DFT results

According to r2SCAN, rhombohedral Hf2Ta5Co6 (space group R-3m) has a formation energy from the elements of -0.2 eV/atom.

According to r2SCAN, rhombohedral Li2CrO4 (space group R-3) has a formation energy from the elements of -2.1 eV/atom. When it is measured, the formation enthalpy is -1389 kJ/mol (298.15 K, National Bureau of Standards evaluation of thermochemical measurements).

According to r2SCAN+U+rVV10, orthorhombic CoOCl2 (space group Immm) has a formation energy from the elements of -0.5 eV/atom.

According to r2SCAN, orthorhombic Y11Mg9Pt4 (space group Cmmm) has a formation energy from the elements of -0.6 eV/atom.

According to r2SCAN, Ca2MgAu4Al3 (space group P-4m2) has a formation energy from the elements of -0.7 eV/atom.

According to r2SCAN, orthorhombic Ti2VRh5 (space group Pbam) has a formation energy from the elements of -0.7 eV/atom.

At the r2SCAN+rVV10 level, rhombohedral Na2BiInCl6 (space group R3) shows a formation energy from the elements of -1.5 eV/atom.

According to r2SCAN+U, hexagonal Co3TeO8 (space group P63mc) has a formation energy from the elements of -1.1 eV/atom.

At the r2SCAN+rVV10 level, orthorhombic RbAuPo (space group Pmma) shows a formation energy from the elements of -0.6 eV/atom.

According to r2SCAN, orthorhombic Ca3MgIn2 (space group Cmmm) has a formation energy from the elements of -0.4 eV/atom.

According to r2SCAN+rVV10, Fr2AgAuCl6 (space group I4/mmm) has a formation energy from the elements of -1.4 eV/atom.

At the r2SCAN level, Ca5P9 (space group Fdd2) shows a formation energy from the elements of -0.9 eV/atom.